Computed values

Ti3Co in Imm2, (100) surface, 4.3 Å film | r2SCAN (remark: doubtful) | density of states within about 0.2 eV of the Fermi level: 1.050 states/eV per atom | spin polarisation near the Fermi level: 17.85 % | largest spin moment on one atom: 1.236 μB
Ag6Cu3Al5Sn in Fmm2 | rVV10 | density: 7.090 g/cm³ | mean distance to the nearest neighbour: 2.774 Å | lattice constant a: 4.152 Å | lattice constant b: 12.47 Å | lattice constant c: 19.75 Å | mean distance from Sn to its 8 nearest neighbours: 3.011 Å
ZrSn3Se8 in P2/m, nanosheet, layer count 2 | HSE06+D3 | ionization potential: 6.4 eV
RaMg2S3 in Immm, (010) surface, 10.4 Å film | r2SCAN+D4 | ionization potential: 5.0 eV
SrCa3Se4 in Imma | SOGGA | mean electron mass: 0.36 electron masses
TiMnTe4 in P-3m1, Nb on the Ti site (Nb_Ti), 1 of 4 replaced | PBEsol+DMFT | largest lasting moment of a d shell in the paramagnet: 3.096 μB | largest instantaneous moment of a d shell: 3.332 μB
CsCdBiBr6 in P312, Al on the Cd site (Al_Cd), 1 of 6 replaced | r2SCAN | lattice constant a: 7.292 Å | lattice constant c: 8.043 Å | mean distance from the doped site to its 6 nearest neighbours: 2.516 Å | change in volume per atom: -1.960 %
K2CdPbO4 in P2/m | BLYP (remark: doubtful: it includes the strain energy of another functional's geometry) | energy of formation: -1.2 eV per atom
BaAg3In, (100) thin film, roughly 8 Å in thickness, outermost Ag sites occupied by Cu | HSE06 | work function: 3.2 eV
Co8NiB2Si4 in I-42m, neutral Co on the B site (Co_B), pure-element reservoirs, 30-atom supercell | MACE-MPA-0 (machine-learned potential) | defect formation energy: 2.4 eV
CoAl2S4 in I41/amd, Ge on the Al site (Ge_Al), 1 of 8 replaced | GAM (remark: not the ground state) | substitution energy: 1.1 eV
AuAl in P4/nmm | TASK | computed band gap: 0.0 eV [measured: AuAl (monoclinic B31, P21/m): band gap 0 eV (metallic, no gap)]
La2Zr2GeO9 in C2/m, F on the O site (F_O) (site 7 of 7), 1 of 18 replaced | HSE06 | computed widest gap near the Fermi level: 5.229 eV | computed gap between filled and empty levels: 0.000 eV
Al8C3N4 in R-3m, As substituting for Al (next to 1 N), 1 in 24 | PBEsol | density of states within about 0.4 eV of the Fermi level: 0.127 states/eV per atom
Sr2TiNbB8 in Immm | PET-OMat-S (machine-learned potential) | transverse speed of sound in a polycrystal: 5.856 km/s | elastic Debye temperature: 856.4 K
Sc3MnS6 in R3, Pb on the Sc site (Pb_Sc) (site 1 of 3), 1 of 9 replaced | r2SCAN | density of states within about 0.4 eV of the Fermi level: 0.249 states/eV per atom | spin polarisation near the Fermi level: 83.00 % | net spin moment of the cell: 11.03 μB | largest spin moment on one atom: 4.103 μB
Ga3Al2N2P3 in I-4m2 | r2SCAN | computed widest gap near the Fermi level: 0.379 eV | computed gap between filled and empty levels: 0.379 eV
In3SbSe2 in I4/mmm | LDA (remark: doubtful) | density of states within about 0.4 eV of the Fermi level: 0.307 states/eV per atom
Zr10FeSb5 in C2 | PBEsol | density of states within about 0.4 eV of the Fermi level: 0.854 states/eV per atom | spin polarisation near the Fermi level: 0.26 % | largest spin moment on one atom: 1.639 μB
CoZnSn, (100) thin film, around 10 Å in thickness, indices relative to the ordered structure's axes, outermost Co exchanged for Fe | HSE06 (remark: doubtful: the cells may be in different spin or electronic states, so their differences needn't come from the stated change) | density of states within about 0.2 eV of the Fermi level: 0.276 states/eV per atom
ZrNbMn2(110) surface in P4/mmm, slab thickness = 6.5 Å | r2SCAN | density of states within about 0.2 eV of the Fermi level: 0.756 states/eV per atom | spin polarisation near the Fermi level: -32.01 % | largest spin moment on one atom: 2.949 μB
Pt4PdZn5 in P4/mmm, (101) surface, 11.2 Å film | r2SCAN+SOC | density of states within about 0.2 eV of the Fermi level: 0.287 states/eV per atom
Ti3GaC in P4/mbm, (100) surface, 8.7 Å film | PET-OMAD-S (machine-learned potential) (remark: doubtful) | surface energy: 2.3 J/m²
B-V2O5 in C2/c, Se substituting for V, 1 in 8 | r2SCAN-L (remark: doubtful) | computed widest gap near the Fermi level: 0.702 eV [measured: undoped V2O5 (orthorhombic Pmmn): optical gap 2.11 eV (powder, 300 K, UV-vis diffuse reflectance)]
Pt2B in P63/mmc | r2SCAN+SOC | density of states within about 0.4 eV of the Fermi level: 0.495 states/eV per atom
La4Ge3 in I-43d | r2SCAN | lattice constant a: 9.396 Å [measured: a = 9.354 Å (powder X-ray diffraction)]
ScAl2(11-20) surface in P6/mmm, slab thickness = 6.7 Å | HSE06 | work function: 4.3 eV
Sc2TiPt9 in P4/mmm, neutral Pt-site vacancy (V_Pt) (site 3 of 4), supercell of 24 atoms | HISS | density of states within about 0.4 eV of the Fermi level: 0.412 states/eV per atom
NiSe in R-3m | optB86b-vdW (remark: doubtful: it includes the strain energy of another functional's geometry) | energy of formation: -0.3 eV per atom [measured: NiSe (phase not stated): formation enthalpy -74.893 kJ/mol]
MoMnGaC in P63mc, B on the C site (B_C), 1 of 8 replaced | HISS | net spin moment of the cell: 21.26 μB | largest spin moment on one atom: 3.456 μB
Mo9NiSi6 in C2, neutral Mo-site vacancy (V_Mo) (6-fold site), pure-element reservoirs, 32-atom supercell | r2SCAN | defect formation energy: 0.6 eV
Rh14CuAl in P4/mmm, neutral Cu on the Rh site (Cu_Rh) (site 2 of 5), supercell of 32 atoms | r2SCAN | density of states within about 0.4 eV of the Fermi level: 1.272 states/eV per atom